formula, symmetry, system, expt., theory, remark, result
Ag2SeO3, No. 14, -, "a = 4.854, b = 10.332, c = 6.956 Å (diffraction, on the paper's own axes)", GGA-PBEsol, -, a 4.785 angstrom; lattice parameter b 9.675 angstrom; lattice constant c 7.311 angstrom; conventional-cell β 92.08 degrees
Sr2IrGa2, C2/m, -, -, r²SCAN, -, a 11.72 angstrom; lattice parameter b 4.388 angstrom; lattice constant c 11.23 angstrom
B3 AlSb, -, "Li_Al center, substituted fraction x = 1/27", -, r²SCAN, -, a 6.178 angstrom; average bond length at the dopant site (4 nearest neighbors) 2.691 angstrom; change in average atomic volume 0.033 %
W4VTa, No. 123, -, -, r²SCAN, -, a 3.155 angstrom; lattice constant c 9.476 angstrom; mass per unit volume 17.03 g cm⁻³; average nearest-neighbor distance ⟨d_NN⟩ 2.721 angstrom; shortest interatomic distance d_min 2.702 angstrom
TiHf2SiO8, No. 119, -, -, r²SCAN, -, a 6.675 angstrom; lattice constant c 6.174 angstrom
KOsF6, R-3, -, a = 7.486 Å (powder XRD), r²SCAN, -, a 7.391 angstrom; lattice constant c 7.327 angstrom
YLaLi2Te4, No. 10, -, -, r²SCAN, -, a 7.549 angstrom; lattice parameter b 4.457 angstrom; lattice constant c 7.726 angstrom
Al4Ag3AuSr2, No. 21, "In_Al center (site 2 of 3), substituted fraction x = 1/12", -, r²SCAN, -, a 6.323 angstrom; lattice parameter b 6.343 angstrom; lattice constant c 11.02 angstrom; average bond length at the dopant site (4 nearest neighbors) 2.796 angstrom; change in average atomic volume 1.241 %
YZnSn, P63/mmc, -, -, r²SCAN, -, a 4.452 angstrom; lattice constant c 16.18 angstrom
Cd7SSe2Te4, Cm, -, -, r²SCAN, -, a 32.09 angstrom; lattice parameter b 4.485 angstrom; lattice constant c 6.305 angstrom
AgLuCs2Cl6, No. 225, -, "a = 10.626 Å (elpasolite (cubic K2NaAlF6 type), powder X-ray diffraction)", r²SCAN, -, a 10.63 angstrom
CsCl-type PdMn, -, "Na_Pd center, substituted fraction x = 1/16", -, r²SCAN, -, a 3.123 angstrom; average bond length at the dopant site (8 nearest neighbors) 2.783 angstrom; change in average atomic volume 1.425 %
Lu4CO3, No. 221, -, -, r²SCAN, -, a 4.726 angstrom; mass per unit volume 11.95 g cm⁻³; average nearest-neighbor distance ⟨d_NN⟩ 2.363 angstrom; average distance d_avg from C to the 6 nearest atoms 2.363 angstrom
HfS3, P21/m, "Co substituting for S (site 1 of 3), 1 in 24", -, r2SCAN+D3(BJ), -, a 5.083 angstrom; lattice parameter b 3.603 angstrom; lattice constant c 8.966 angstrom; average distance from the dopant atom to the nearest neighboring atom 2.220 angstrom; change in average atomic volume -0.160 %
Ti3Fe8Al, P3m1, "Mn substituting for Ti (next to 1 Al, 12 Fe and 3 Ti), 1 in 9", -, r²SCAN, doubtful, a 4.808 angstrom; lattice constant c 7.818 angstrom; average bond length at the dopant site (16 nearest neighbors) 2.827 angstrom; change in average atomic volume -0.335 %
C15 TaV2, Fd-3m, "Zr substituting for V, 1 in 16", -, r²SCAN, -, a 7.159 angstrom; average bond length at the dopant site (6 nearest neighbors) 2.633 angstrom; change in average atomic volume 2.177 %
Al3Ga3P2As4, No. 25, -, -, r²SCAN, -, a 3.962 angstrom; lattice parameter b 11.89 angstrom; lattice constant c 5.598 angstrom
BiSn5Sb4, No. 139, -, -, r²SCAN, -, a 4.366 angstrom; lattice constant c 30.82 angstrom; mass per unit volume 7.290 g cm⁻³; average nearest-neighbor distance ⟨d_NN⟩ 3.053 angstrom; shortest interatomic distance d_min 3.029 angstrom
Cu2RbFrTe2, No. 8, -, -, r²SCAN, -, a 14.49 angstrom; lattice parameter b 4.380 angstrom; lattice constant c 6.780 angstrom; mass per unit volume 5.476 g cm⁻³; average nearest-neighbor distance ⟨d_NN⟩ 2.844 angstrom; conventional-cell β 103.3 degrees
Mo2NbTaP4, No. 156, -, -, GGA-PBEsol, -, a 3.241 angstrom; lattice constant c 26.04 angstrom
pyrite-type GeN2, Pa-3, "Ru substituting for Ge, 1 in 16", -, r²SCAN, -, a 4.696 angstrom; average bond length at the dopant site (6 nearest neighbors) 2.035 angstrom; change in average atomic volume 0.849 %
In3Se4, No. 166, -, "a = 3.964, c = 39.59 Å (layered rhombohedral)", r2SCAN+D3(BJ), -, a 4.001 angstrom; lattice constant c 38.13 angstrom
SnPdScLi, No. 216, "Ga_Sn center, substituted fraction x = 1/8", -, r²SCAN, -, a 6.472 angstrom; average bond length at the dopant site (8 nearest neighbors) 2.731 angstrom; change in average atomic volume -1.006 %
BaYF5, P4/mmm, "Ti substituting for Y, 1 in 4", -, GGA-PBEsol, -, a 3.780 angstrom; lattice constant c 6.576 angstrom; average bond length at the dopant site (8 nearest neighbors) 2.147 angstrom; change in average atomic volume -2.709 %
NbScP, No. 62, -, -, r²SCAN, -, a 6.920 angstrom; lattice parameter b 3.581 angstrom; lattice constant c 8.281 angstrom; mass per unit volume 5.465 g cm⁻³; average nearest-neighbor distance ⟨d_NN⟩ 2.608 angstrom; shortest interatomic distance d_min 2.546 angstrom
Li3PS4, No. 31, "I_S center (site 2 of 3), substituted fraction x = 1/16", -, HSE, -, a 7.756 angstrom; lattice parameter b 6.536 angstrom; lattice constant c 6.440 angstrom; average distance from the dopant atom to the nearest neighboring atom 2.601 angstrom; change in average atomic volume 3.721 %
AuCo4Zr, No. 216, -, -, r²SCAN, -, a 6.857 angstrom
ZnHgBe2Te4, No. 8, -, -, r²SCAN, -, a 7.295 angstrom; lattice parameter b 4.215 angstrom; lattice constant c 14.13 angstrom; mass per unit volume 6.071 g cm⁻³; average nearest-neighbor distance ⟨d_NN⟩ 2.546 angstrom; average distance d_avg from Te to the 4 nearest atoms 2.611 angstrom
Ge5Si, No. 10, "Ga_Si center, substituted fraction x = 1/8", -, r²SCAN, -, a 6.898 angstrom; lattice parameter b 3.984 angstrom; lattice constant c 9.757 angstrom; average bond length at the dopant site (4 nearest neighbors) 2.432 angstrom; change in average atomic volume 0.285 %
Cu2C3S3, No. 2, -, -, r²SCAN, -, a 3.884 angstrom; lattice parameter b 8.232 angstrom; lattice constant c 8.319 angstrom
AuRbS2O8, No. 2, -, "a = 4.236, b = 4.975, c = 8.89 Å (single crystal, single-crystal diffraction, on the paper's own axes)", HSE, -, a 4.264 angstrom; lattice parameter b 5.224 angstrom; lattice constant c 8.966 angstrom
NbTlNa2O4, No. 121, -, -, r²SCAN, -, a 5.881 angstrom; lattice constant c 7.599 angstrom